- Ag1 Cu1 Ge1 Te4 Zn1 (I-4, No. 82), +1.5% biaxial (001) strain at constant perpendicular cell length: DFT-PBEsol DOS near EF (about ±0.2 eV) 0.137 states/eV per atom, elastic strain energy 4.292 meV per atom, average in-plane normal stress (+ tensile, − compressive) 1.563 GPa
- Cu1 Ga1 Hg2 S4 (I-42m, No. 121): DFT-r2SCAN density 6.237 g/cm3, nearest-neighbor distance averaged over all atoms 2.371 Å, unit cell dimension a 5.542 Å, lattice parameter c 11.49 Å, avg. NN distance at the Cu site (4 neighbors) 2.316 Å
- Al1 Cu1 Os1 (P4/nmm, No. 129): optB86b-vdW+SOC DOS near EF (about ±0.2 eV) 0.546 states/eV per atom
- Hg1 Mg1 Pb1 Sn1 Te4 (P2/m, No. 10): DFT-PBEsol (remark: doubtful: differences from other cells or methods may come from unequal k-meshes, smearings or other settings; without LO-TO splitting) highest optical phonon frequency at Γ 179 cm⁻¹
- Ag1 Cs1 O2 (Pmmm, No. 47): DFT-HSE06 softest optical mode frequency at q = 0 (negative if unstable) 48.86 cm⁻¹
- Cs2 Ge1 P2 (Ibam, No. 72): DFT (LDA) cell volume per atom 31.8 Å3/atom
- Ruddlesden-Popper Ba2SnO4 (I4/mmm, No. 139), +3% shear deformation between [001] and [100]: PBEsol0 calculated direct band gap 5.736 eV, elastic strain energy 2.059 meV per atom, shear stress σs 1.385 GPa
- tetradymite Bi2Te2S, +2.25% shear deformation between [1-100] and [0001]: DFT-HSE06 calculated bandgap 0.74 eV [experiment: unstrained Bi2Te2S (R-3m): band gap 0.22 eV (polycrystal, from the Seebeck coefficient against temperature)]
- Ni5 Si1 (Cmmm, No. 65): DFT-HSE06 (remark: doubtful) cell volume per atom 10.8 Å3/atom
- As1 Zn1 (Pbca, No. 61), pressure: 12 GPa: PBEsol+D3(BJ) (remark: doubtful) calculated direct band gap 0.969 eV
- Br3 Ca1 Li1 (R3c, No. 161): DFT-PBEsol formation energy from the elements -1.97 eV per atom
- palmierite-type Sr3V2O8, biaxial ε∥ = +1.5%, (10-10) plane: DFT-HSE06 calculated bandgap 5.23 eV [experiment: unstrained Sr3V2O8 (R-3m): optical gap 3.75 eV (powder, diffuse reflectance edge)]
- ω-Nb, +3% strain along the [1-100] axis, no transverse cell relaxation: DFT-PBEsol softest optical mode frequency at q = 0 (negative if unstable) -164.9 cm⁻¹
- In4 O8 Si1 (C2/m, No. 12): DFT-PBEsol Debye temperature from elastic constants 371.2 K
- Mo2 S5 Se3 Ti2 (P3m1, No. 156), +3.38% shear deformation between [11-20] and [1-100]: rVV10 softest optical mode frequency at q = 0 (negative if unstable) 13.79 cm⁻¹
- Cu1 F2 O2 Sr2 (I4/mmm, No. 139): DFT-r2SCAN formation energy from the elements -2.90 eV per atom
- Ge5SnN8 (R-3m): DFT-PBEsol calculated bandgap 1.30 eV
- Ca2 O3 Zn1 (C2/m, No. 12): DFT-PBEsol formation energy from the elements -2.43 eV per atom
- Cd2 Hg2 Se1 Te3 (P3m1, No. 156): rev-vdW-DF2 (remark: doubtful: it includes the strain energy of another functional's geometry) formation energy from the elements -0.23 eV per atom
- Cd1 Mg2 O4 Zn1 (P-42m, No. 111): SevenNet-0 (machine-learned potential) compression modulus 112 GPa
- Mg1 Rh2 Y2 (Immm, No. 71): N12-SX DOS near EF (about ±0.2 eV) 0.394 states/eV per atom
- Cu3 Ge2 Ir4 (P-3m1, No. 164): DFT-HSE06 calculated bandgap 0.00 eV
- fergusonite LuNbO4: DFT-HSE06 calculated bandgap 5.22 eV
- Ba3As3P3N8O6 (P1): SCAN (remark: doubtful: it includes the strain energy of another functional's geometry) E_mix (ref. Ba3P6N8O6 and Ba3As6N8O6, both P-3) 0.545 meV per atom